Calculated properties

| formula | space group | system | method | remark | result | measured |
|---|---|---|---|---|---|---|
| pseudobrookite-type Ga₂TiO₅ | - | - | DFT-PBE | - | theoretical density 4.82 g/cm³; energy relative to competing phases 39 meV/atom; E_coh 5.51 eV atom⁻¹ | - |
| CePd₆Sb | Fm3̄m | - | DFT-r2SCAN | - | theoretical density 11.04 g/cm³; energy relative to competing phases 52 meV/atom; E_coh 4.46 eV atom⁻¹ | - |
| AgCu₃ZrTe₄ | P4̄3m | - | DFT-r2SCAN | - | E_form -0.36 eV atom⁻¹ | - |
| dilithium tetrafluoroberyllate | I4̄2m | - | HSEsol | - | E_form -3.25 eV atom⁻¹ | Li2BeF4 (R-3): formation enthalpy -2273 kJ/mol, or -3.365 eV/atom (298 K, Kubaschewski's thermochemical tables) |
| Ni₂CoGe | I4/mmm | - | DFT-r2SCAN | - | theoretical density 9.17 g/cm³; energy relative to competing phases 84 meV/atom; E_coh 4.59 eV atom⁻¹; density of states at the Fermi level 0.39 per eV per atom | - |
| RbErZnO₃ | P6₃/mmc | - | DFT-r2SCAN | - | theoretical density 6.10 g/cm³; energy relative to competing phases 92 meV/atom | - |
| RbCrO₂ | R3̄m | - | r2SCAN+U | - | average volume per atom 13.0 Å³ per atom | - |
| LiPdRhI₆ | Fdd2 | - | r2SCAN+rVV10 | - | average volume per atom 31.9 Å³ per atom | - |
| ordered Te₃BrCl | P1̄ | - | DFT-HSE06 | - | computed E_gap 1.33 eV | - |
| LaAuBr₆ | C2 | spin-unpolarized | r2SCAN+rVV10 | - | theoretical density 4.89 g/cm³; E_coh 3.23 eV atom⁻¹ | - |
| K₂RhF₄ | I4/mmm | - | DFT-r2SCAN | the magnetic order is undecided | magnetic moment 0.00 μB/atom | - |
| PrSiB3 | I41/amd | - | DFT-PBE | - | E_form -0.47 eV atom⁻¹ | - |
| MoBP | P6₃mc | spin-unpolarized | DFT-r2SCAN | - | average volume per atom 11.7 Å³ per atom | - |
| ZnGeF6 | R-3 | - | DFT-r2SCAN | - | magnetic moment 0.00 μB/atom | - |
| TaCo₂PH | Cmcm | - | DFT-r2SCAN | - | computed E_gap 0.00 eV | - |
| CsInBiSb | Cmme | - | DFT-HSE06 | - | computed minimum vertical gap between the valence and conduction bands 1.32 eV | - |